First-principles data

When the (110) cubic CuIrBeLi surface [#216] (3.9 Å thin film) is calculated with SevenNet-l3i5 (machine-learned potential), the surface energy per unit area is 1.22 J m-2. We ran r²SCAN on monoclinic ordered HfSnS₃.₅Te₀.₅ [#8] and found that its length of lattice vector a is 12.86 Å, its unit cell dimension b is 7.472 Å and its length of lattice vector c is 7.399 Å. We ran PET-OMat-S (machine-learned potential) on tetragonal ordered LiGaSi₀.₅Ge₀.₅ [#115] and found that its Debye temperature from elastic constants is 405.1 K. When the (112̄0) wurtzite ZnS surface (9.5 Å thin film) is calculated with LDA, the CBM depth below vacuum is 3.85 eV. Experimentally, ZnS (cubic, F-43m) has an electron affinity of 3.9 eV (298 K). When FePtPd [P1] is calculated with PBEsol, the density of electronic states g(E) within roughly 0.4 eV on either side of the Fermi level is 0.818 states/eV per atom, the DOS spin polarization near E_F is -45.98 % and the maximum atom-resolved spin moment is 3.130 μ_B. When the (111) fcc Ba surface (7.1 Å thin film) is calculated with PBEsol, the calculated bandgap is 0.00 eV. Experiment gives bulk Ba (Im-3m) a band gap of 0 eV (a metal, no gap). We ran PBE on hexagonal AlInS₃ [#194] and found that its calculated largest energy gap near the Fermi level is 1.357 eV and its calculated energy gap between occupied and unoccupied states is 1.357 eV. When the (001) tetragonal Cu₂Co surface [#139] (5.5 Å thin film) is calculated with PBE (remark: doubtful: it includes the strain energy of another functional's geometry), the surface energy per unit area is 1.53 J m-2. When the (11-20) surface of Al2NP [R3m] (3.4 Å film) is calculated with HSE06, the calculated E_g (direct) is 3.772 eV. We ran LDA on a neutral Zn-on-Se antisite in tetragonal ordered ZnS₀.₅Se₀.₅ [#115] (32-atom supercell, referenced to the pure elements) (remark: doubtful: it includes the strain energy of another functional's geometry) and found that its formation energy E_f is 3.99 eV. When the (110) tetragonal ZnO surface [#136] (17.6 Å thin film) is calculated with r²SCAN+D3(BJ), the surface energy per unit area is 1.31 J m-2. We ran PBE+D4 on H substituting for O (next to 3 In and 1 Zn) in InGaZnO4 [R3m] (1 in 16) (remark: doubtful: it includes the strain energy of another functional's geometry) and found that its substitution energy E_sub is 4.52 eV. When trigonal TiSSe [#156] is calculated with PBE+D3(BJ), the length of lattice vector a is 3.415 Å and the length of lattice vector c is 5.737 Å. When hexagonal WSSe [#187] is calculated with PBE, the calculated bandgap is 0.83 eV. As measured, WSSe (P3m1) has an optical gap of 1.84 eV (film, 1 layer, photoluminescence band centre). When the (001) monoclinic ZrO₂ surface (10.6 Å thin film) is calculated with PBE, the surface energy per unit area is 1.20 J m-2. When ZrO2 (monoclinic, P21/c) is measured, the mean surface energy is 1.9 J/m² (surface enthalpy, derived from calorimetric data). We ran PBEsol on the (100) tetragonal HfCo₂Si₂ surface [#139] (5.5 Å thin film) and found that its work function φ is 4.64 eV. We ran PET-MAD-S 1.6 (machine-learned potential) on a neutral Au-on-Cd antisite in trigonal Sn₂CdAu [#164] (36-atom supercell, referenced to the pure elements) and found that its formation energy E_f is -0.05 eV. We ran rev-vdW-DF2 on trigonal Hf₃SeS₅ [#157] and found that its K_0 is 42 GPa. We ran PBEsol on a sheet of NbS2 [R-3m] (3 layers) and found that its work function φ is 5.41 eV. When the (112̄0) rhombohedral ordered AlAs₀.₂₅Sb₀.₇₅ surface [#160] (10.7 Å thin film) is calculated with r²SCAN, the surface energy per unit area is 0.63 J m-2. We ran LDA on a sheet of SnGeO2 (remark: doubtful: it relaxed to a cell whose proportions differ from the given one's by over 8%) and found that its CBM depth below vacuum is 3.10 eV. When the (111) cubic Ag₂O surface (5.6 Å thin film) is calculated with PBE, the surface energy per unit area is 0.49 J m-2. When a (111)-cut slab of InAg₃ (thickness of about 10 Å, with substitution of the outermost Ag by Cd) is calculated with LDA, the calculated bandgap is 0.00 eV. When a (110)-oriented surface of white tin (Sn) (10.5 Å thin film) is calculated with PBE, the work function φ is 4.14 eV. Experimentally, Sn (A5, I41/amd) has a work function of 4.31 eV (photoelectric). When monoclinic I₃ClF₁₂ [#8] is calculated with rev-vdW-DF2, the average bond length from I to its 2 closest atoms is 1.940 Å and the average bond length from Cl to its 2 closest atoms is 1.688 Å. We ran PBE on the (110) surface of half-Heusler LuNiSb [F-43m] (10.9 Å film) and found that its work function φ is 3.61 eV. We ran PBE on the (112̄0) trigonal GaInNAs surface [#156] (3.8 Å thin film) (remark: doubtful: it includes the strain energy of another functional's geometry) and found that its surface energy per unit area is 0.49 J m-2. When Sn7GeSi4C4 [Cm] is calculated with LDA (remark: doubtful: it includes the strain energy of another functional's geometry), the excess enthalpy over a mechanical mixture of Pmn21 Ge₂SiC and Pmn21 Sn₂SiC is 2.178 meV per atom. We ran LDA on monoclinic ordered Mg₀.₁₂₅Cd₀.₁₂₅Zn₀.₇₅O [#8] and found that its average electron effective mass is 0.14 m₀. When cubic ordered Y₂Mg₀.₅Zn₀.₅S₄ [#216] is calculated with PBEsol, the ρ_calc is 3.546 g cm⁻³, the mean NN distance is 2.502 Å, the length of lattice vector a is 10.96 Å, the average bond length from Zn to its 4 closest atoms is 2.392 Å and the average bond length from Mg to its 4 closest atoms is 2.461 Å. When the (100) orthorhombic Ga₂AsCl surface [#31] (6.0 Å thin film) is calculated with LDA, the CBM depth below vacuum is 4.81 eV. We ran SevenNet-l3i5 (machine-learned potential) on In3Ga2P4As [R3m] and found that its arithmetic mean of the Voigt and Reuss shear moduli is 35.40 GPa, its E_VRH is 88.79 GPa, its elastic tensor component C11 is 110.0 GPa, its elastic tensor component C12 is 36.12 GPa, its elastic tensor component C13 is 33.39 GPa and its elastic tensor component C33 is 115.7 GPa.